ZrPt₂Se₆ (#12) (under biaxial strain of +1.2% in the (001) plane) was studied in r2SCAN+D3(BJ), where its mean electron mass equals 0.63 electron masses.
Within GGA-PBEsol, Ni₂Mo₃O₈ (#186) (ε = +2% along [0001], all other strain components zero) (remark: doubtful: a label or description may not fit the structure that was computed) is found to have a density of states within about 0.4 eV of the Fermi level of 0.411 states/eV per atom, a spin polarisation near the Fermi level of -44.38 %, a largest spin moment on one atom of 1.471 μB, an energy relative to the unstrained cell of 2.165 meV/atom and a uniaxial stress, positive in tension of 3.758 GPa. Experimentally, unstrained Ni2Mo3O8 (hexagonal, polar honeycomb M2Mo3O8 type, P63mc) has an ordered moment of 1.47 μB (single crystal, for Ni, 2 K, single-crystal neutron diffraction).
Within HSE, Ti2Ni (I4/mcm) is found to have a density of states within about 0.2 eV of the Fermi level of 0.712 states/eV per atom, an elastic constant C11 of 152.2 GPa, an elastic constant C12 of 222.5 GPa, an elastic constant C13 of 104.0 GPa, an elastic constant C33 of 190.7 GPa and an elastic constant C44 of 4.88 GPa.
Within rSCAN, Ga4PAs3 (Amm2) is found to have a volume of 22 Å³ per atom.
Within PET-OMat-S (machine-learned potential), LuZn₂Ga (#63) is found to have a bulk modulus of 78 GPa.
Within GGA-PBEsol, Co₄Si (#87) (moments aligned in the same direction) is found to have a lattice constant a of 5.429 Å, a lattice constant c of 3.479 Å, a density of 8.544 g/cm³ and a mean distance to the nearest neighbour of 2.406 Å.
Ba₂PbTe₃ (#164) (under biaxial strain of +1% in the (0001) plane) was studied in PBE0-1/3, where its calculated band gap equals 3.2 eV.
LuSiNO₂ (#74) was studied in MACE-MPA-0 (machine-learned potential), where its lowest optical phonon at the zone centre (negative if imaginary) equals -94.33 cm⁻¹.
C₁₂Cl₈N₄S₂ (#12) (P = 1 GPa) was studied in PET-OMAD-S+D3(BJ) (machine-learned potential), where its volume equals 15 Å³ per atom.
InGa₂AlSb₄ (#40) was studied in HSE, where its onset of strong absorption (10 per μm) equals 1.958 eV, its reflectance at 589 nm equals 42.66 %, its refractive index at 589 nm equals 4.577, its extinction coefficient at 589 nm equals 0.908, its refractive index at 193 nm equals 0.927 and its extinction coefficient at 193 nm equals 2.565.
Within GGA-PBEsol, AgCuZn₄ (#12) (under biaxial strain of -3% in the (100) plane) (remark: doubtful) is found to have an energy relative to the unstrained cell of 12.13 meV/atom.
Within PET-OMat-S (machine-learned potential), chalcopyrite-type ZnSiP₂ (under biaxial strain of -0.8% in the (110) plane) is found to have a volume of 19 Å³ per atom.
Within HSE12, antifluorite K₂ReCl₆ (remark: not the ground state) is found to have a calculated band gap of 3.3 eV.
GdC₂ (#12) was studied in PET-OMat-S (machine-learned potential), where its shear modulus (Hill average) equals 47.76 GPa, its Young's modulus (Hill average) equals 119.2 GPa, its Poisson's ratio (Hill average) equals 0.248, its longitudinal speed of sound in a polycrystal equals 4.423 km/s, its transverse speed of sound in a polycrystal equals 2.562 km/s and its elastic Debye temperature equals 353.0 K.
CuGeF6 (P-1) was studied in PBEsol+DMFT, where its largest lasting moment of a d shell in the paramagnet equals 0.969 μB and its largest instantaneous moment of a d shell equals 0.986 μB.
WMo₅ (#164) was studied in HSE12s, where its calculated band gap equals 0.0 eV.